tetragonal MgFe2P2 (space group I4/mmm) by r2SCAN → atomic volume 12.8 Å³ per atom
orthorhombic bismuth oxide iodate (space group Pca21) by r²SCAN+D4 → atomic volume 14.8 Å³ per atom [experiment: volume = 14.96 Å³/atom (296 K, diffraction)]
monoclinic calcium metavanadate (space group C2/m) by r²SCAN+rVV10 → atomic volume 13.4 Å³ per atom
tetragonal calcium tungsten oxide by PBEsol → atomic volume 12.8 Å³ per atom [experiment: volume = 13.03 Å³/atom (diffraction)]